First-principles data

HSE predicts that monoclinic nickel tungsten oxide has a highest vibration at Γ, without the longitudinal shift, in HSE06 of 915 cm⁻¹, a strength of the strongest infrared line in HSE06 of 1429 km/mol per formula unit, a strength per volume of all the infrared lines in HSE06 of 97.12 km/mol per Å³ and a share of the strongest infrared line in the strength of all, in HSE06 of 23 %. In experiments on NiWO4 (P2/c), the highest zone-centre phonon is 892 cm⁻¹ (monoclinic wolframite, single crystal, 300 K, polarized Raman scattering). Meep, on r2SCAN predicts that Sr3Au4Sn4 (No. 71) has a wire-grid extinction ratio at 365 nm of 25.6 dB and a wire-grid transmittance at 365 nm of 66 %. strained cells' stresses (r2SCAN+rVV10) gives ScSI (No. 59) (temperature: 600, carriers: electrons, doping: 19) a longitudinal modulus, as AMSET was given it of 51 GPa. Boltzmann equation in r2SCAN, with Ra's mass set to 40.1 predicts that Ra4OF6 (No. 137) (temperature: 300, mass of: Ra, mass: 40.1) has a mean lattice thermal conductivity at 300 K by the Boltzmann equation in r2SCAN, with one element's mass changed of 4.65 W/(m K), a lattice thermal conductivity in its best direction at 300 K by the Boltzmann equation in r2SCAN, with one element's mass changed of 4.84 W/(m K), a lattice thermal conductivity in its worst direction at 300 K by the Boltzmann equation in r2SCAN, with one element's mass changed of 4.26 W/(m K), a ratio of the best direction's lattice thermal conductivity to the worst's at 300 K by the Boltzmann equation in r2SCAN, with one element's mass changed of 1.14, a mean lattice thermal conductivity with one isotope of each element at 300 K by the Boltzmann equation in r2SCAN, with one element's mass changed of 4.65 W/(m K) and a mean width of the phonons, as a share of their frequency, at 300 K by the Boltzmann equation in r2SCAN, with one element's mass changed of 2.58 %. r2SCAN+rVV10 predicts that Sc4GeTe3 (No. 166) has a volume of 24 Å³ per atom. r2SCAN+DMFT at 600 K with no U on the anions, paramagnetic, from the conductivity under 0.5 eV predicts that ScTi4N5 (Immm) has a plasma energy of the conductivity under 0.5 eV by DMFT of 6.18 eV. r²SCAN gives Lu5Ge3 (No. 193) an energy of formation of -0.9 eV per atom. Experiment gives it a formation enthalpy of -745 kJ/mol (give or take 0.023, at 298 K). r2SCAN+U gives angelellite (Fe4O3(AsO4)2) (No. 2) a density of 4.77 g/cm³ and an energy above competing phases of -2 meV/atom. When it is measured, the density is 4.862 g/cm³ (angelellite, X-ray density from cell).